At the r²SCAN+U level, MgVP2O6N (C2) (remark: the magnetic order is undecided) shows a maximum atomic magnetic moment μ_max of 1.56 μB, a μ_0M_s of 0.20 T and an E(lowest non-FM order) − E(FM) of 0.3 meV per magnetic atom.
At the r²SCAN+U level, WMoO6 (P21/c) shows a bulk elastic modulus of 39 GPa.
When SiO2 (P42/mnm) is measured, the optical gap is 8.75 eV (single crystal, 290 K, optical absorption threshold). At the HSE06 level, SiO2 (P6222) shows a calculated smallest direct gap of 7.70 eV.
According to r2SCAN, PtAlNbO6 (P312) has a formation enthalpy of -2.12 eV atom⁻¹.
At the r2SCAN level, TcOsSb4 (P2/m) shows a formation enthalpy of -0.05 eV atom⁻¹.
According to r2SCAN, HfZrCo4Si2 (P3m1) has a volume per atom of 12.9 Å³/atom.
At the r2SCAN level, Co2Ru5 (Cm) shows a volume per atom of 12.8 Å³/atom.
According to diffusion Monte Carlo on cohesion (with LDA's fixed nodes, against r²SCAN), senarmontite (Sb2O3) has a cohesive energy correction ΔE_coh from diffusion quantum Monte Carlo of 0.01 eV atom⁻¹.
According to r2SCAN, SmMo2Fe10 (Immm) has a volume per atom of 13.8 Å³/atom.
According to r2SCAN, Pd3Cu4Ag (Im-3m) has an occupied Cu d-band center of -2.15 eV.
At the r2SCAN level, Ni2GaAl3As2 (P3m1) (treated as non-magnetic) shows a theoretical density of 4.84 g cm⁻³, a cohesive energy per atom of 3.91 eV atom⁻¹ and a DOS(E_F) of 0.326 per eV per atom.
According to r²SCAN+rVV10, Rb4CuPdS4 (C2/m) (remark: the magnetic order is undecided) has a maximum atomic magnetic moment μ_max of 0.37 μB, a μ_0M_s of 0.04 T and an E(lowest non-FM order) − E(FM) of 0.0 meV per magnetic atom.
According to r2SCAN, Li4C3 (C2/m) has a volume per atom of 9.8 Å³/atom.
At the r2SCAN level, Mg2Ta2O7 (P-1) (no spin) shows a formation enthalpy of -3.09 eV atom⁻¹.
Measurements on Pt3Sn (Pm-3m) find a formation enthalpy of -200.8 kJ/mol (298 K, direct calorimetry). According to r2SCAN, L12 Pt3Sn (Pm-3m) has a formation enthalpy of -0.39 eV atom⁻¹.
At the r2SCAN level, CoB (Pnma) shows a formation enthalpy of -0.29 eV atom⁻¹.